- Nb2Ru in I4/mmm: DFT (PBEsol) DOS near E_F (about ±0.2 eV) 0.914 states/eV per atom, mean Fermi speed 4.020 10⁵ m/s
- alpha-UNa2O4, +3% shear strain between [100] and [010]: r2SCAN meta-GGA average nearest-neighbor distance 2.118 angstrom, minimum first-shell coordination distance d_min of U 1.912 angstrom, d_max from U to its first coordination shell 1.925 angstrom
- Be2Mg2S3Te in Pmmm: HSE06 hybrid DFT calculated bandgap energy 0.00 eV
- ordered ScP0.5As0.5 in P6_3/mmc: DFT (PBEsol) elastic stiffness coefficient c33 184.8 GPa, elastic stiffness coefficient c44 81.20 GPa, Hill-averaged Poisson ratio 0.241, polycrystalline longitudinal sound velocity 6.517 km/s, polycrystalline shear wave velocity 3.807 km/s, elastic-constant Debye temperature T_D 469.3 K
- MgBe2BaB2O6F2 in P-3: HSE06 hybrid DFT mass density 3.941 g cm⁻³, average nearest-neighbor distance 1.593 angstrom, lattice parameter along the a axis 4.582 angstrom, c lattice constant 7.771 angstrom, ⟨d_NN⟩ (Mg site, 6-fold coordination) 2.113 angstrom
- AlGaCu2S4 in Ama2: MACE-MPA-0 (machine-learned potential) cell volume per atom 19.1 Å3/atom
- FeHf3 in Cmcm, +2% biaxial strain in the (001) plane: DFT (PBEsol) DOS near E_F (about ±0.2 eV) 1.150 states/eV per atom, E(ε) − E(0) 7.668 meV/atom, mean biaxial stress (tension positive) 3.034 GPa
- NiRuCo6 in Pmm2: DFT-LDA magnetic moment per atom 1.17 μ_B/atom
- As2Te5 in C2/m: SOGGA DOS near E_F (about ±0.2 eV) 0.115 states/eV per atom
- ordered Pd2Al1.5Ga1.5 in Pm, Pm order with 61% unlike pairs: v2-sregTM DOS near E_F (about ±0.4 eV) 0.264 states/eV per atom
- Mn2C in I4/mcm: DFT-LDA magnetic moment per atom 0.27 μ_B/atom
- ZnPt2Ge2 in P-3m1: r2SCAN+D3(BJ) DOS near E_F (about ±0.2 eV) 0.387 states/eV per atom
- MoCrW2 in P4/mmm: r2SCAN+rVV10 (remark: doubtful: it includes the strain energy of another functional's geometry) ΔE_f 0.11 eV per atom
- CmCl3 in P6_3/m, +3.6% shear strain between [11-20] and [1-100]: HSE06 hybrid DFT calculated bandgap energy 5.42 eV
- Ga5NiU in P4/mmm: r2SCAN meta-GGA (remark: not the ground state; doubtful) cell volume per atom 17.4 Å3/atom; vs expt.: volume = 17.32 Å³/atom (diffraction)
- HoCoC in P42/mmc: DFT (PBEsol) magnetic moment per atom 1.42 μ_B/atom